DFT results

LaHSe in P63/mmc by r2SCAN+rVV10 => magnetic moment 0.00 Bohr magnetons per atom
trigonal Pt2In3 in P-3m1, trigonal by GGA-PBE => formation energy per atom -0.47 eV per atom
monoclinic CsRb3Zn2O3(O2) in Cm, monoclinic by r²SCAN => crystal density 4.56 g cm⁻³, cohesive energy (E_coh) 3.14 eV per atom
Si: silicon with 1 C, 2 N and 1 H added, and 1 Si removed, in charge state +1, structure 3fce0d by r²SCAN => energy relative to the starting structure -2.99 eV
orthorhombic SrCuPS4 in Ama2, orthorhombic by r²SCAN => crystal density 3.30 g cm⁻³, E_hull (compound itself excluded from the hull) 26 meV atom⁻¹, cohesive energy (E_coh) 3.99 eV per atom
scheelite-type SrZnF4, ion: Mn2+, site: Sr by a hybrid's calculation of manganese's light (HSE06 ΔSCF on r2SCAN+U's structure, scaled to measurement) => photon energy of Mn(II) emission 2.51 eV